DFT results

| compound | symmetry | functional | average volume per atom [Å³ per atom] | lab value |
|---|---|---|---|---|
| InAlPSb | P3m1 | PET-OMat-S (machine-learned potential) | 28 | - |
| cubic GaAs | - | rev-vdW-DF2 | 24 | volume = 22.59 Å³/atom (diffraction) |
| LuF₃ | P3̄m1 | PET-MAD-S 1.6 (machine-learned potential) | 14 | - |
| Ta2NbN3 | Amm2 | MACE-MPA-0 (machine-learned potential) | 11 | - |
| ordered WSe₁.₅Te₀.₅ | C2/m | PBE+D3(BJ) | 21 | - |
| CuAgI₂ | P4̄m2 | WC | 30 | - |
| rhombohedral graphite (C) | R3̄m | rev-vdW-DF2 | 9 | volume = 8.74 Å³/atom (diffraction) |
| Ag₂NiSn | P4/nmm | r2SCAN | 17 | - |
| phenacite-type Ge₃N₄ | - | MACE-MPA-0 (machine-learned potential) | 13 | - |
| WMo2Si6 | C222 | LDA | 13 | - |
| Ga₅N₃As₂ | Cm | PET-OMat-S (machine-learned potential) | 16 | - |
| TaPtS3Se | Pm | LDA | 19 | - |